compound; symmetry; system; method; remark; result; experimental value
ordered RuSi₀.₂₅Ge₀.₇₅; R3; constrained to the Co₄SiGe₃ lattice; HSE06; doubtful: the step to a band edge, which was taken from another method's bands, may not hold here; computed bandgap 0.5 eV; -
MnP₂FeO₆; R3; (0001) biaxial strain, ε = -0.5%; PBE; -; magnetization M 0.1 Bohr magnetons per atom; -
NiAs-type manganese antimonide; P6₃/mmc; (0001) biaxial strain, ε = +2%; PBE; -; volume per atom 21 Å³ per atom; unstrained MnSb (P63/mmc): volume = 21.26 Å³/atom (diffraction)
VTaLi₂O₆; R3; -; revPBE; -; formation enthalpy -2.3 eV per atom; -